## Mn<sub>7</sub>Co<sub>11</sub>C<sub>2</sub> [P4<sub>2</sub>/m, no. 84]
r2SCAN results
bulk modulus: 195 GPa

## alpha-RhBi<sub>4</sub>
r2SCAN+rVV10 results
bulk modulus: 46 GPa

## FeGa2Al6 [P-62m]
r2SCAN results
bulk modulus: 90 GPa

## FePdAu<sub>2</sub> [P4/mmm, no. 123]
r2SCAN results
bulk modulus: 160 GPa

## CuCd4O5 [P-1]
r2SCAN+U results
bulk modulus: 137 GPa

## CaSc<sub>2</sub>Rh<sub>3</sub> [P4/mmm, no. 123]
r2SCAN results
bulk modulus: 114 GPa

## ZrGe [Cmcm, no. 63]
r2SCAN results
bulk modulus: 131 GPa

## Rb<sub>3</sub>Cu<sub>2</sub>Cl<sub>9</sub> [R-3c, no. 167]
r2SCAN results
bulk modulus: 14 GPa

## NaNi<sub>4</sub>O<sub>8</sub> [C2/m, no. 12]
r2SCAN results
bulk modulus: 150 GPa

## ReRuIr2 [P-6m2]
r2SCAN results
bulk modulus: 375 GPa

## CaNb<sub>18</sub>O<sub>45</sub> [C2/m, no. 12]
r2SCAN results
bulk modulus: 170 GPa

## CrN<sub>2</sub> [P-6m2, no. 187]
r2SCAN results
bulk modulus: 345 GPa
experiment: CrN2 (P63/mmc): bulk modulus 286 GPa (in situ high-pressure X-ray diffraction)

## Nb<sub>5</sub>As<sub>4</sub> [I4/m, no. 87]
PBEsol results
bulk modulus: 121 GPa

## Re<sub>4</sub>FeAlB<sub>2</sub> [P-6m2, no. 187]
r2SCAN results
bulk modulus: 269 GPa

## LiMnVF<sub>7</sub> [Cc, no. 9]
r2SCAN+U results
bulk modulus: 36 GPa

## Ba<sub>8</sub>Mo<sub>8</sub>O<sub>23</sub> [P4/mmm, no. 123]
r2SCAN results
bulk modulus: 165 GPa

## Mo<sub>20</sub>O<sub>49</sub> [P1, no. 1]
r2SCAN+U results
bulk modulus: 42 GPa

## Ba<sub>4</sub>CoO<sub>4</sub>S [P3m1, no. 156]
r2SCAN results
bulk modulus: 65 GPa

## Pb<sub>6</sub>Se<sub>5</sub> [C2/m, no. 12]
r2SCAN+rVV10 results
bulk modulus: 41 GPa

## La<sub>2</sub>CoBi<sub>4</sub> [P-4m2, no. 115]
r2SCAN results
bulk modulus: 57 GPa

## MgBe8P6 [P21/m]
r2SCAN results
bulk modulus: 91 GPa

## TiMnFeAl [F-43m, no. 216]
r2SCAN results
bulk modulus: 112 GPa

## Ca<sub>2</sub>GaZr<sub>2</sub>N<sub>5</sub> [P3m1, no. 156]
r2SCAN results
bulk modulus: 174 GPa

## Cu<sub>3</sub>CdO<sub>4</sub> [Pm-3n, no. 223]
r2SCAN+U results
bulk modulus: 177 GPa

## Y<sub>5</sub>FeRu [Cc, no. 9]
r2SCAN results
bulk modulus: 53 GPa

## InBrF<sub>2</sub> [Cmcm, no. 63]
r2SCAN+rVV10 results
bulk modulus: 27 GPa

## CsInPo2 [I4/mcm]
r2SCAN+rVV10 results
bulk modulus: 18 GPa

## BaTi<sub>2</sub>Bi<sub>2</sub> [I4/mmm, no. 139]
r2SCAN results
bulk modulus: 43 GPa

## Ni<sub>4</sub>Pd<sub>13</sub>Sn<sub>3</sub> [Pmm2, no. 25]
r2SCAN results
bulk modulus: 175 GPa

## Al<sub>2</sub>(N<sub>3</sub>)<sub>3</sub>N [R-3m, no. 166]
r2SCAN results
bulk modulus: 11 GPa

## Mg<sub>2</sub>Au [Pnma, no. 62], nonmagnetic calculation
r2SCAN results
bulk modulus: 63 GPa

## (H3O)Fe2O(AsF6)4F [Pm]
r2SCAN+U+rVV10 results
bulk modulus: 22 GPa